First-principles data

Calculations on GeSi5N8 (Pm, #6) (+2.4% biaxial strain in the (010) plane, other dimensions held) with DFT (LDA) (remark: doubtful) yield an electron band mass of 0.76 m₀.

With GLLB-SC, we obtain for InAl5Sb6 (P31m) (+2.4% biaxial strain in the (10-10) plane) (remark: doubtful) an electron band mass of 0.31 m₀.

With DFT (PBEsol), we obtain for CdAlGaS4 (I-4, #82) (-3% biaxial strain in the (110) plane) an electron band mass of 0.25 m₀.

Calculations on tetragonal SrTiO3 (I4/mcm, #140) (-1.2% biaxial strain in the (001) plane) with DFT (PBE) (remark: doubtful) yield an electron band mass of 0.65 m₀. Experimentally, unstrained SrTiO3 (I4/mcm) has an electron mass of 1.5 m_e (single crystal, quantum oscillations).

With rev-vdW-DF2, we obtain for Cs3RbLi2In2F12 (R3m, #160) an electron band mass of 0.67 m₀.

With DFT (PBEsol), we obtain for ScAlN2 (P3m1, #156) (at 15 GPa) an electron band mass of 0.49 m₀.

Calculations on MgBeZn2S4 (R3m, #160) (+2.4% uniaxial strain along [1-100], other dimensions held) with DFT (PBEsol) yield an electron band mass of 0.21 m₀.

Calculations on ScGa2Y3N6 (Cm, #8) with DFT (PBEsol) yield an electron band mass of 0.29 m₀.

Calculations on B12PbSn (P4/mmm, #123) with DFT (PBE) (remark: doubtful) yield an electron band mass of 0.27 m₀.

With DFT (PBEsol), we obtain for Pb3Ti2SiO9 (P4/mmm, #123) an electron band mass of 0.62 m₀.

Calculations on KLiTaNbO6 (C2) with WC (remark: doubtful) yield an electron band mass of 2.79 m₀.

With DFT (PBE), we obtain for Sn2SiGe7C10 (C2, #5) (+0.75% shear strain between [100] and [001]) an electron band mass of 0.35 m₀.

With DFT (PBEsol), we obtain for CdZn2S2Se (P3m1, #156) an electron band mass of 0.12 m₀.

Calculations on Rb4PtPdC4 (P-3m1, #164) with DFT (PBEsol) yield an electron band mass of 0.35 m₀.

With DFT (PBEsol), we obtain for La2GaAlO6 (P4/mmm, #123) (at 5 GPa) an electron band mass of 0.52 m₀.

Calculations on Pb2TiSnO6 (Pmm2, #25) (at 4 GPa) with DFT (PBEsol) yield an electron band mass of 0.61 m₀.

With DFT (LDA), we obtain for Li4InVO6 (Cm, #8) (remark: doubtful) an electron band mass of 4.12 m₀.

Calculations on InGa3P3As (Cm, #8) (-1% biaxial strain in the (001) plane) with DFT (LDA) yield an electron band mass of 0.07 m₀.

Calculations on ScCu2InO4 (C2/m, #12) with GLLB-SC yield an electron band mass of 0.52 m₀.

Calculations on ScGaN2 (P3m1, #156) with GLLB-SC yield an electron band mass of 0.23 m₀.

With DFT (LDA), we obtain for NaGaBr4 (Cmcm, #63) an electron band mass of 0.53 m₀.

With DFT (LDA), we obtain for Li2ZrF6 (P-31m) (-1% biaxial strain in the (0001) plane) (remark: doubtful) an electron band mass of 4.28 m₀.

Calculations on cubic CsCaBr3 with DFT (LDA) yield an electron band mass of 0.32 m₀.

Calculations on Ta3NbO10 (Pm, #6) (-3.6% biaxial strain in the (001) plane, other dimensions held) with DFT (PBE) yield an electron band mass of 0.69 m₀.